First-principles data

- gold indium sulfide (AuInS$_2$) (No. 84): hybrid DFT (HSE06) a 6.380 Å, lattice parameter c 6.778 Å, ρ 4.525 g/cc, mean nearest-neighbor separation 2.351 Å, min. S–1NN distance 2.299 Å, distance from sulfur to the furthest atom in its first coordination sphere 2.505 Å
- L21 MnCo$_2$Ge, -0.8% (001) biaxial strain: BLYP electronic DOS in a window of about ±0.2 eV centered on the Fermi energy 0.357 states/eV per atom, average electron speed at the Fermi level 4.830 10⁵ m/s, DOS spin polarization near E$_F$ 82.24 %, largest atomic spin magnetic moment 3.030 Bohr magnetons, energy difference ΔE with respect to the unstrained lattice 0.900 meV per atom, mean biaxial stress (tension positive) -1.551 GPa [measured: unstrained MnCo2Ge (Fm-3m): ordered moment 3.25 μB (for Mn, XMCD)]
- 1T-platinum disulphide, +3% (10-10) biaxial strain: GLLB-SC hole effective mass (harmonic mean over directions) 0.581 mₑ
- calcium nickel oxide (CaNiO) (No. 131): DFT (PBEsol) E$_{form}$ -1.49 eV per atom